Calculated properties

Within PET-OMat-S (machine-learned potential), YSc$_{3}$InN$_{5}$ (space group R3m) is found to have an energy of formation of -1.45 eV/atom.
Within rVV10, GeSc3SbS7 (space group P3m1) is found to have an energy of formation of -1.39 eV/atom.
Within DFT (PBEsol), ScAl$_{3}$O$_{6}$ (space group R$\bar{3}$) is found to have an energy of formation of -3.11 eV/atom.
Within DFT (r2SCAN), HfO2 (space group C2/m) is found to have an energy of formation of -3.85 eV/atom. When HfO2 (phase not stated) is measured, the formation enthalpy is -273.6 kcal/mol (298.15 K, combustion calorimetry).
Within MACE-MPA-0 (machine-learned potential), CuBiTe$_{2}$ (space group Pnma) is found to have an energy of formation of -0.16 eV/atom. When CuBiTe2 (phase not stated) is measured, the formation enthalpy is -0.159 eV/atom (298 K, EMF).
Ga$_{5}$P$_{4}$Sb (space group Imm2) was studied in DFT (PBE), where its energy of formation equals -0.33 eV/atom.
Within DFT (PBE), Mo$_{6}$GaAl (space group Pm$\bar{3}$) (remark: doubtful: it includes the strain energy of another functional's geometry) is found to have an energy of formation of -0.17 eV/atom.
spinel V$_{3}$O$_{4}$ was studied in DFT (PBE) (remark: not the ground state), where its energy of formation equals -2.04 eV/atom.
Pd2Ni5 (space group C2/m) (spins ferromagnetic) was studied in AM05, where its energy of formation equals 0.05 eV/atom.
Within vdW-DF-C09, PbTaCSn (space group R3m) (remark: doubtful: it includes the strain energy of another functional's geometry) is found to have an energy of formation of 0.32 eV/atom.
mohite (Cu$_{2}$SnS$_{3}$) was studied in PET-OMAD-S (machine-learned potential), where its energy of formation equals -0.37 eV/atom. In the lab, Cu2SnS3 (Cc) shows a formation enthalpy of -264 kJ/mol (from its formation enthalpy from sulphides).
In$_{2}$Ga$_{2}$AlSb$_{5}$ (space group Imm2) was studied in SevenNet-l3i5 (machine-learned potential), where its energy of formation equals -0.13 eV/atom.
Within DFT (PBE), RbSnF$_{3}$ (space group Pm$\bar{3}$m) is found to have an energy of formation of -2.42 eV/atom.
WMoSTe$_{3}$ (space group Imm2) was studied in rev-vdW-DF2, where its energy of formation equals -0.29 eV/atom.
AlB$_{3}$N$_{3}$P (space group Imm2) was studied in rev-vdW-DF2, where its energy of formation equals -0.83 eV/atom.
Within optB88-vdW, rhombohedral GeTe is found to have an energy of formation of -0.14 eV/atom. Measurements on it find a formation enthalpy of -33.5 kJ/mol.